compound & symmetry & case & method & result & experiment \\
\hline
cesium copper sulfide CsCu₃S₂ & #164 & - & r²SCAN+rVV10 & total magnetic moment per atom 0.00 μB per atom & - \\
silver niobium oxide AgNbO₃ & #14 & - & r2SCAN & ρ 6.62 g cm⁻³; ΔE vs. competing phases 24 meV atom⁻¹; crystal binding energy relative to isolated atoms 5.64 eV per atom & AgNbO3 (phase not stated): density 6.8 g/cm³ (theoretical (X-ray) density) \\
intermetallic Li₂Co₁₂Ni₇ & #164 & - & r2SCAN & K0 177 GPa & - \\
Li3B2N2 & Immm & - & r²SCAN+rVV10 & ρ 2.15 g cm⁻³; ΔE vs. competing phases 98 meV atom⁻¹; crystal binding energy relative to isolated atoms 4.65 eV per atom; DOS at EF 0.10 per eV per atom & - \\
yttrium nickel silicide Y₂NiSi₃ & #70 & - & r2SCAN & K0 112 GPa & - \\
O11 S4 & #4 & - & r²SCAN+rVV10 & self-trapped hole level depth 2.85 eV; STH binding energy 1.12 eV & - \\
calcium vanadium oxide Ca₄VO₅ & #87 & - & r²SCAN+U & atomic volume 12.9 A^3/atom & - \\
CaCd2Si2I6F8 & P-3 & - & r2SCAN & total magnetic moment per atom 0.00 μB per atom & - \\
TaIr4Ge & C222 & - & r2SCAN & theoretical VBM–CBM gap 0.00 eV & - \\
BaLa2O4 & Fd-3m & - & r2SCAN & self-trapped hole level depth 1.27 eV; STH binding energy 0.47 eV & - \\
Ba2 Fe2 O8 Sr1 Ti1 & #123 & - & r²SCAN+U & ρ 5.82 g cm⁻³; ΔE vs. competing phases 8 meV atom⁻¹ & - \\
NaTiO(OH)3 & R-3 & (0001) surface & r2SCAN & surface energy per unit area 0.39 J/m2 & - \\
monoclinic InVO₄ & #12 & - & r²SCAN+rVV10 & modulus of rigidity 39 GPa; Young's modulus (Y) 107 GPa & - \\
Mo1 P4 Si2 & #160 & - & r2SCAN & E_f -0.35 eV per atom & - \\
Ba12 O20 Ti1 & #81 & - & HSE06 & theoretical VBM–CBM gap 3.21 eV & - \\
NaAg16Hg6RuSi8O32 & C2 & - & r2SCAN & sulfidation energy with H₂S -5.77 eV per H₂S & - \\
RhPb & P6/mmm & (20-21) surface & r²SCAN+rVV10 & surface energy per unit area 1.25 J/m2 & - \\
calcium platinum oxide Ca₂Pt₂O₇ & #227 & - & r2SCAN & mass loss as O₂ in the first decomposition step 2.7 % & - \\
radium mercury telluride RaHgTe₂ & #140 & - & r²SCAN+rVV10 & K0 36 GPa & - \\
intermetallic ThPt₃(0001) surface & #194 & - & RPBE & Ead of O using RPBE 0.37 eV; DFT-RPBE CO adsorption energy -1.07 eV; O adsorption energy minus CO adsorption energy (RPBE) 1.43 eV & - \\
fluorite-type LaH2 & Fm-3m & - & r2SCAN & E_f -0.74 eV per atom & formation enthalpy -208 kJ/mol (298 K) \\
strontium phosphide Sr₂P & #166 & (0001) facet & r2SCAN & work function φ 2.83 eV & - \\
intermetallic Rh₇Au₅Be₁₀ & #38 & - & r2SCAN & E_f -0.52 eV per atom & - \\
niobium silicide NbSi₂ & #63 & - & r2SCAN & K0 162 GPa & NbSi2 (P6222): bulk modulus 191.5 GPa (single crystal, resonant ultrasound spectroscopy) \\
magnesium nickel titanium oxide Mg₁₂Ni₅Ti₂O₂₁ & #5 & - & r2SCAN & K0 167 GPa & - \\
lithium yttrium germanide Li₂YGe₂ & #139 & - & r2SCAN & total magnetic moment per atom 0.00 μB per atom & - \\
BiSc4Ti3NbO16 & P-1 & - & r2SCAN & ρ 4.59 g cm⁻³; ΔE vs. competing phases 52 meV atom⁻¹; crystal binding energy relative to isolated atoms 6.62 eV per atom & - \\
alpha-PbO2-type GeO₂ & #60 & start: r²SCAN & G0W0@r²SCAN & minimum direct G0W0 band gap (r2SCAN starting point) 4.84 eV; smallest vertical gap minus band gap by single-shot GW on r2SCAN orbitals 0.00 eV & GeO2 (rutile, P42/mnm): band gap 4.68 eV (10 K, optical absorption) \\
Ba2 O6 Sr1 & #12 & - & HSE06 & theoretical VBM–CBM gap 3.96 eV & - \\
MgCd2ZnS4 & I-4 & - & r²SCAN+rVV10 & E_f -1.04 eV per atom & - \\
intermetallic Mn₃Ir₅ & #65 & - & r2SCAN & ρ 16.97 g cm⁻³; ΔE vs. competing phases 36 meV atom⁻¹; crystal binding energy relative to isolated atoms 5.97 eV per atom; DOS at EF 0.77 per eV per atom & - \\
lithium copper aluminum sulfide LiCuAl₂S₄ & #82 & - & r2SCAN & STH binding energy 0.17 eV; self-trapped hole level depth 0.42 eV & - \\